DFT results

DFT-PBE gives γ-silver(I) iodide a calculated energy gap of 1.34 eV. In experiments on it, the band gap is 2.82 eV (sphalerite, 300 K, direct).

DFT-PBEsol predicts that Rb4BrCl3 (Pm-3m, no. 221) has a ΔE_f of -1.94 eV/atom.

r2SCAN+rVV10 predicts that zinc(II) oxide (F-43m, no. 216) (under biaxial strain of +2.25% in the (001) plane) has a ΔE vs. the undeformed cell of 3.367 meV atom⁻¹ and an average in-plane stress (tensile positive) of 1.828 GPa.

DFT-PBEsol gives LaRhSi3 (I4mm, no. 107) a product of resistivity and electron mean free path along the c direction of 19.32 10⁻¹⁶ Ω m².

PET-MAD-S 1.6+D3(BJ) (machine-learned potential) gives rock-salt strontia (Fm-3m, no. 225) (under biaxial strain of -0.5% in the (111) plane) a ΔE vs. the undeformed cell of 0.565 meV atom⁻¹ and an average in-plane stress (tensile positive) of -1.003 GPa.

DFT-PBE gives W2RuCu (I4/mmm, no. 139) an atomic volume of 14.6 A^3/atom.

DFT-PBEsol gives antiperovskite Ca3NSb (+1.6% [001] uniaxial strain) a directional harmonic mean hole mass ⟨1/m_h*⟩⁻¹ of 0.147 mₑ, a Hill shear modulus of 51.98 GPa, an E_Hill of 120.8 GPa, a ΔE vs. the undeformed cell of 2.127 meV atom⁻¹ and a tension-positive uniaxial stress of 1.893 GPa.

GFN1-xTB (tight binding) predicts that fcc platinum has an atomic volume of 17.3 A^3/atom. Experiment gives it a volume of 15.08 Å³/atom (diffraction).

PW91 gives Ti2AlC MAX phase (P63/mmc) (on the lattice of Ti2GaC) a calculated energy gap of 0.00 eV. As measured, unstrained Ti2AlC (MAX phase, P63/mmc) has a band gap of 0 eV (a metal, no gap).

DFT (LDA) gives CaF2 (Fm-3m) an atomic volume of 12.6 A^3/atom. Experimentally, CaF2 (Fm-3m) has a volume of 13.58 Å³/atom (diffraction).

GW (G0W0 from PBE) predicts that calcium selenide (Fm-3m, no. 225) (lattice parameters set to PbSe values) has a calculated direct gap E_g,dir of 4.152 eV. In the lab, unstrained CaSe (NaCl type, Fm-3m) shows a smallest direct gap of 4.9 eV (single crystal, 2 K, direct gap at X point).

DFT-PBE predicts that TaZrC2 (P-4m2, no. 115) has an atomic volume of 15.2 A^3/atom.

DFT-PBEsol gives MgZnO2 (P3m1, no. 156) (+3% [0001] uniaxial strain) an electron effective mass m* of 0.24 mₑ.

r2SCAN+rVV10 predicts that ZB gallium(III) arsenide (under biaxial strain of -1.5% in the (111) plane) has a directional harmonic mean hole mass ⟨1/m_h*⟩⁻¹ of 0.134 mₑ, a ΔE vs. the undeformed cell of 5.725 meV atom⁻¹ and an average in-plane stress (tensile positive) of -2.788 GPa. In the lab, unstrained GaAs (F-43m) shows a hole mass of 0.48 m_e (density-of-states).

DFT-PBEsol gives tantalum diphosphide (C2/m, no. 12) an avg. 1NN shell distance (P site) of 2.582 Å.

PET-OMAD-S (machine-learned potential) gives B1 table salt (under an applied pressure of 6 GPa) a Hill shear modulus of 22.18 GPa, an E_Hill of 58.32 GPa, an elastic stiffness c11 of 116.7 GPa, an elastic stiffness c12 of 20.30 GPa, an elastic stiffness c44 of 12.39 GPa and a ν_VRH of 0.315. Experimentally, NaCl (Fm-3m) at ambient pressure has a shear modulus of 15 GPa (300 K) and a C12 of 12.6 GPa (single crystal, 300 K, adiabatic, ultrasonic). Experimentally, NaCl (cubic, Fm-3m) at ambient pressure has a C44 of 12.8 GPa (single crystal, 298 K, adiabatic). Experimentally, NaCl (halite, Fm-3m) at ambient pressure has a C11 of 48.7 GPa (single crystal). Experimentally, NaCl (rock salt, Fm-3m) at ambient pressure has a Young's modulus of 40 GPa. Experimentally, NaCl (rocksalt, Fm-3m) at ambient pressure has a Poisson's ratio of 0.26.